NdNiB2 in Pnma
functional: DFT-PBE
ΔEf: -0.32 eV atom⁻¹

ordered Sc0.5In0.5N in I4_1/amd, no. 141
functional: WC
remark: doubtful: it includes the strain energy of another functional's geometry
ΔEf: -1.10 eV atom⁻¹

Pb3SnSi in R3m, no. 160
functional: DFT-PBE
ΔEf: 0.31 eV atom⁻¹

FeCu2O2F in P-3m1, no. 164
functional: PBE+U
ΔEf: -1.05 eV atom⁻¹

Al4Ni3 in Cm, no. 8
functional: MACE-MPA-0 (machine-learned potential)
ΔEf: -0.45 eV atom⁻¹

ordered ZrIn1.5Al1.5 in P-4m2, no. 115
functional: DFT-PBE
ΔEf: -0.26 eV atom⁻¹

Ga3InN3As in Cm, no. 8
functional: PET-OMat-S (machine-learned potential)
ΔEf: -0.08 eV atom⁻¹

V3Cr3Ga2 in Pmm2
functional: DFT-PBEsol
remark: doubtful: it includes the strain energy of another functional's geometry
ΔEf: -0.13 eV atom⁻¹

In3ScO6 in R3, no. 146
functional: DFT (LDA)
remark: doubtful: it includes the strain energy of another functional's geometry
ΔEf: -2.43 eV atom⁻¹

InGaTe2 in P4/mmm
functional: SCAN
ΔEf: -0.22 eV atom⁻¹

Ta2LuLaO8 in P2, no. 3
functional: SCAN
ΔEf: -3.54 eV atom⁻¹

β-Ge3N4, initial structure: P63
functional: DFT-r2SCAN
remark: doubtful: it includes the strain energy of another functional's geometry
ΔEf: -0.16 eV atom⁻¹
measured: Ge3N4 (phase not stated): formation enthalpy = -68.2 kJ/mol, or -0.101 eV/atom (298 K)

Sc2Ga3Sb5 in Imm2, no. 44
functional: DFT-PBEsol
ΔEf: -0.15 eV atom⁻¹

filled skutterudite Os4CaSb12 in Im-3, no. 204
functional: DFT-PBE
ΔEf: -0.10 eV atom⁻¹

ordered Zr0.5Ti0.5C in P4/mmm, no. 123
functional: DFT-r2SCAN
ΔEf: -0.95 eV atom⁻¹

KNbO3 in C2/m
functional: DFT-PBEsol
ΔEf: -2.51 eV atom⁻¹
measured: KNbO3 (orthorhombic perovskite, Amm2): formation enthalpy = -1336 kJ/mol (powder, 298 K, oxide melt solution calorimetry with thermochemical cycle)